With r2SCAN+rVV10, we obtain for Ta2PdTe6 (No. 12) a formation energy of -0.4 eV per atom.
Calculations on the (0 0 1) face of Sr2Mn3Sb2O2 (No. 139) (terminated by a half layer of Sr, with Sb beneath) with r2SCAN yield a work function of 1.8 eV.
Calculations on an O dopant on a F site in CaIn2F8 (No. 12) (site 8j at 0.14 0.19 0.32) with r2SCAN with HSE06 band edges (remark: further charges may be stable) yield a unpaired electrons (charge +3) of 0.00, a unpaired electrons (charge +2) of 1, a unpaired electrons (charge +1) of 0.00, a unpaired electrons (charge 0) of 1 and a unpaired electrons (charge -1) of 0.00.
With r2SCAN+rVV10 with HSE06 band edges, we obtain for an O dopant on a Te site in InSiTe3 (No. 12) (site 8j at 0.24 0.17 0.74, in the growth that favours it most) a formation energy with Fermi level in mid gap of 2.23 eV.
With r2SCAN, we obtain for a neutral vacant Mn site in ζ-dimanganese nitride (Mn-rich) a formation energy of 1.3 eV.
Calculations on an As-on-Te antisite defect in monoclinic diarsenic tritelluride (site 4i at 0.28 0 0.34) with HSE06 (remark: further charges may be stable) yield a transition level above valence band (+1/-1) of 0.03 eV and a transition level below conduction band (+1/-1) of 0.71 eV.
Calculations on the (0 0 1) face of Ti2GeSi3 (No. 59) (Ge-terminated, with Ti beneath) with r2SCAN yield a work function of 4.2 eV.
With r2SCAN with HSE06 band edges, we obtain for a vacant Cd site in CdGa4P4S (No. 160) (remark: further charges may be stable) a transition level above valence band (-1/-2) of 0.80 eV and a transition level below conduction band (-1/-2) of 1.56 eV.
With r2SCAN+rVV10, we obtain for WMo3Se8 (No. 187) a nearest neighbours (Mo–Se) of 2.53 Å and a nearest neighbours (W–Se) of 2.53 Å.
Calculations on the (1 0 0) face of SrCaYBiO6 (No. 2) (O-terminated, with O, O and Ca2YBi beneath and, on the other side, O-terminated, with O and O beneath) with r2SCAN yield a mean surface energy of 1.21 J/m², a filled surface states above valence top of 0.59 eV, an empty surface states below conduction bottom of 0.72 eV and a mean tensile surface stress averaged over directions of 1.8 N/m.
Calculations on Zn4SeS3 (No. 160) with r2SCAN yield a nearest neighbours (Zn–S) of 2.33 Å and a nearest neighbours (Zn–Se) of 2.41 Å.
Calculations on the (1 1 0) face of Gd2Cu2Cd (No. 127) (terminated by a half layer of Cd, with Gd beneath) with r2SCAN yield an outer atoms move out from slab middle (Cd) of -0.28 Å.
With r2SCAN with HSE06 band edges, we obtain for a Ga-on-As antisite defect in Ga2Al2As2O9 (No. 55) (remark: further charges may be stable) a unpaired electrons (charge 0) of 0.00, a unpaired electrons (charge -1) of 1 and a unpaired electrons (charge -2) of 0.00.
With r2SCAN with HSE06 band edges, we obtain for a Mn dopant on a Ga site in In3GaO6 (No. 148) (site 3a at 0 0 0) (remark: further charges may be stable) a unpaired electrons (charge +1) of 3.
Calculations on the (11-21) face of UPdGa (No. 189) (terminated by 2 Pd, with 2 U beneath) with r2SCAN yield a work function of 3.4 eV.
With r2SCAN, we obtain for the (1 0 0) face of η-Nb3Fe3N (terminated by a half layer of Nb, with Nb beneath) an outer atoms move out from slab middle (Nb) of -0.32 Å.
Calculations on a neutral vacant Pt site in ZrPtGa (No. 190) (site 2b at 0 0 0.25, Pt-rich) with r2SCAN yield a unrelaxed formation energy of 3.48 eV and a change of net moment of 0.0 μB.
Calculations on a N dopant on a Si site in Sr2GaSiP (No. 11) with HSE06 (remark: further charges may be stable) yield a transition level above valence band (+1/-1) of 0.36 eV and a transition level below conduction band (+1/-1) of 0.08 eV.
With r2SCAN, we obtain for the (1 1 1) face of pyrite-type palladium diantimonide (terminated by a half layer of Sb, with 3 Sb beneath) a work function of 4.5 eV.
Calculations on the (0 1 1) face of AgAlSeS (No. 24) (S-terminated, with Al beneath, from the bulk band edges) with r2SCAN yield an ionization potential of 6.3 eV.
Calculations on the (10-17) face of Bi2SnTe4 (No. 166) (terminated by a half layer of Bi2SnTe2, with Te beneath, from the bulk band edges) with HSE06 yield an electron affinity of 4.0 eV.
Calculations on a P-on-Al antisite defect in InAl2P3 (No. 9) (site 4a at 0.0 0.42 1) with r2SCAN with HSE06 band edges yield a zero phonon line (hole capture at charge +1) of 1.24 eV, a relaxation energy (hole capture at charge +1) of 0.30 eV, a mean phonon energy (hole capture at charge +1) of 37 meV, a lower bound on the Huang Rhys factor (hole capture at charge +1) of 8.2, a classical barrier to nonradiative capture (hole capture at charge +1) of 0.73 eV and an emission peak if radiative (hole capture at charge +1) of 0.94 eV.
Calculations on the (100) surface of MgZr3N (Pm-3m) (ending in Zr2N over MgZr and, on the other side, ending in MgZr over Zr2N) with r2SCAN yield a mean surface energy of 1.63 J/m² and a mean tensile surface stress averaged over directions of 2.1 N/m.
With HSE06, we obtain for a pair made of a Li dopant on a Zn site and a Hf dopant on an In site in InGaZnO4 (indium gallium zinc oxide) (No. 10) (an ordered alloy) a binding energy (positive if they attract) (Fermi level at the valence band's top) of -0.04 eV, a binding energy (positive if they attract) (Fermi level at mid-gap) of 0.48 eV, a binding energy (positive if they attract) (Fermi level at the conduction band's bottom) of 0.48 eV and a binding energy (positive if they attract) (between neutral defects) of 2.86 eV.
Calculations on Ge3As2P (No. 12) with r2SCAN+rVV10 yield a layer thickness between outermost nuclei of 5.03 Å, a layer spacing in the crystal of 6.76 Å and a shortest contact between layers of 3.47 Å.
With r2SCAN with HSE06 band edges, we obtain for interstitial O in CaH2P2O7 (calcium dihydrogen pyrophosphate) (No. 15) a transition level above valence band (+2/+1) of 0.45 eV, a transition level below conduction band (+2/+1) of 7.25 eV, a transition level above valence band (+1/0) of 2.19 eV, a transition level below conduction band (+1/0) of 5.51 eV, a transition level above valence band (0/-1) of 2.89 eV and a transition level below conduction band (0/-1) of 4.81 eV.
With r2SCAN, we obtain for the (0 0 1) face of TaW (No. 12) (Ta-terminated, with Ta and W beneath and, on the other side, Ta-terminated, with W beneath) a mean surface energy of 3.28 J/m² and a mean tensile surface stress averaged over directions of 3.5 N/m.
With r2SCAN, we obtain for NiAs-type RhBi a volume of 21 Å³ per atom. Experiment gives it a volume of 20.55 Å³/atom (diffraction).
Calculations on GdTe3 (gadolinium tritelluride) (No. 63) with r2SCAN+rVV10 yield a layer strain when freed of 0.0 %, a layer spacing in the crystal of 12.93 Å and a shortest contact between layers of 4.32 Å.
Calculations on the (10-10) face of Zr6CoGa2 (No. 189) (Zr-terminated, with Ga beneath) with r2SCAN yield a work function of 3.7 eV.
Calculations on the (11-1) surface of ZnSe2O5 (C2/c) (ending in O over Se, from the bulk band edges) with r2SCAN yield an ionization potential of 6.4 eV.
With r2SCAN, we obtain for arsenic dissolved at low concentration in epsilon-tungsten hemicarbide (remark: it replaces W; with a chemical potential of 0.0 eV for the replaced atom) a heat of solution from its element of 3.42 eV.